DFT results

intermetallic RuCoNi2Al5 (Pmm2), P = 4 GPa | DFT-PBEsol (remark: doubtful) | maximum local spin moment 0.884 μB
magnesium tin sulfide (MgSnS2) (P4/nmm), P = 4 GPa | DFT (LDA) | computed Eg (direct) 0.975 eV
beryllium zinc oxide (Be3ZnO4) (I-42m), biaxially strained by +0.5% in the (001) plane | PBE0@PBE | computed E_gap 7.05 eV
tantalum vanadium sulfide (Ta3VS8) (P3m1) | PBE+D3(BJ) | enthalpy of formation -1.13 eV/atom
zirconium lead oxide (Zr2PbO3) (P-6m2) | DFT-PBEsol | enthalpy of formation -2.21 eV/atom
YCl3 (yttrium trichloride) (P63/m) | DFT (r2SCAN) | me* 1.26 m0
K3Ta2NbO9 (P4/mmm), +6.75% shear strain between [100] and [001] | DFT-PBEsol | me* 0.40 m0
ordered W0.25Mo0.75O3 (Pm), (001) plane strained biaxially by +2.4%, remaining dimensions unchanged | rVV10 | total energy per atom referenced to zero strain 11.73 meV/atom | mean in-plane stress σ∥ (positive = tensile) 5.537 GPa
Sc2AlPAs2 (P-6m2) | DFT-PBEsol | cell volume per atom 26.3 Å3/atom
Al3AsSb2 (Imm2) | DFT-PBE (remark: without LO-TO splitting) | top zone-centre optical mode 332 cm-1
fluorite-type LuH2 (Fm-3m) | DFT (r2SCAN) | cell volume per atom 10.4 Å3/atom [experimental value: volume = 10.62 Å³/atom (diffraction)]
SnPtS2Se2, sheet, +2.4% biaxial strain in its plane | optB88-vdW | CBM depth below vacuum 5.05 eV